Within rev-vdW-DF2, MoSeTe (No. 187) (biaxially strained by -2% in the (0001) plane) is found to have a mean biaxial stress (tension positive) of -3.929 GPa.
Within DFT (PBEsol), AgAl4 (No. 139) (at the lattice parameters of CuAl4) is found to have an average DOS within approximately ±0.2 eV of the Fermi level of 0.306 states/eV per atom, a Drude ħω_p (rms average over x, y and z) of 8.893 eV, an in-plane Drude plasma frequency of 9.646 eV, a ħω_p,c of 7.151 eV, a ⟨ρλ⟩ (orientational average) of 7.556 10⁻¹⁶ Ω m² and a (ρλ)_ab of 6.641 10⁻¹⁶ Ω m².
ordered AlP0.8As0.2 (No. 82) was studied in HSE06@PBE, where its theoretical energy gap equals 2.2 eV.
Within r2SCAN+rVV10, Bi2O2Se (No. 160) (at the lattice parameters of Bi2O2Te) is found to have a theoretical min. direct gap of 1.516 eV.
Within DFT (r2SCAN), In2GaAlS5O (No. 8) (uniaxial strain ε = -1.2% along [010]) is found to have a ΔE vs. the undeformed cell of 1.185 meV per atom and a uniaxial stress (+ tensile, − compressive) of -1.580 GPa.
Hf2ZrGeO8 (No. 38) was studied in DFT (r2SCAN), where its theoretical min. direct gap equals 3.253 eV.
Within DFT (r2SCAN), MgBr2 (No. 136) is found to have an atomic volume of 27 Å3/atom.
Within DFT (PBEsol), Sr2Cu3InO7 (No. 47) (at a pressure of 2 GPa) is found to have an atomic volume of 12 Å3/atom.
Within DFT (PBEsol), ordered Zr0.5Ti0.5N (No. 123) is found to have a stiffness matrix element C13 of 110.8 GPa, a stiffness matrix element C33 of 613.2 GPa, a stiffness matrix element C44 of 138.4 GPa, a polycrystalline Poisson's ratio ν (Hill average) of 0.241, an isotropic aggregate V_P of 8.852 km s⁻¹ and a transverse wave speed c_T in a polycrystalline solid of 5.174 km s⁻¹.
Ti3Nb2VN6 (Amm2) (-1.5% biaxial strain in the (001) plane) was studied in DFT (r2SCAN), where its average DOS within approximately ±0.4 eV of the Fermi level equals 0.435 states/eV per atom, its ΔE vs. the undeformed cell equals 9.789 meV per atom and its mean biaxial stress (tension positive) equals -10.73 GPa.
Within DFT (r2SCAN), a 2D form of Bi2STe2 is found to have a theoretical min. direct gap of 1.475 eV.
In experiments on unstrained Cu2CdSnSe4 (stannite, I-42m), the band gap is 0.94 eV (direct). stannite Cu2CdSnSe4 (I-42m) (-2.4% biaxial strain in the (001) plane, other dimensions held) was studied in DFT (r2SCAN) (remark: doubtful: so small a gap may close between the k-points), where its theoretical energy gap equals 0.0 eV.
NbV3Ni2B (No. 227) was studied in DFT (PBE), where its ΔE_f equals -0.1 eV per atom.
PbZrN2 (No. 156) (at a pressure of 6 GPa) was studied in r2SCAN+rVV10, where its atomic volume equals 18 Å3/atom.
Within r2SCAN+D3(BJ), wurtzite AlP (P63mc) (remark: without LO-TO splitting) is found to have a top zone-centre optical mode of 445 cm⁻¹.
Within GW (G₀W₀@PBE), zinc-blende Si0.5Ge0.5 is found to have a theoretical min. direct gap of 2.234 eV.
Within WC, zinc-blende AlAs (F-43m) is found to have a m_h* (harmonic average over directions) of 0.230 m0.
Within DFT (PBEsol), ZnHfO3 (Cm) is found to have an electron effective mass m* of 0.36 m0.
Within GFN1-xTB (tight binding), SnCSi6 (R3m) is found to have a bulk modulus of 98 GPa.
Within DFT-LDA, CoNiSi4 (No. 12) (uniaxial strain ε = +3% along [001]) is found to have an average DOS within approximately ±0.4 eV of the Fermi level of 0.208 states/eV per atom.
CoMn (No. 166) was studied in DFT (PBEsol) (remark: doubtful), where its magnetic moment per atom equals 0.0 μ_B/atom.
Within HSE06@PBE, Mg2SnGeO6 (No. 146) is found to have a theoretical min. direct gap of 3.933 eV.
As measured, FeBr2 (P-3m1) has a saturation moment per atom of 1.416 μB (in a saturating field, 4.2 K, magnetization above the metamagnetic transition at 3.15 T). CdI2-type FeBr2 was studied in hybrid DFT (HSE06), where its magnetic moment per atom equals 1.3 μ_B/atom.
Experiment gives CuInS2 (I-42d) a formation enthalpy of -222 kJ/mol (give or take 0.034, from 902 to 1,110 K, by Knudsen-cell mass spectrometry). CuInS2 (No. 156) was studied in DFT (PBEsol), where its ΔE_f equals -0.4 eV per atom.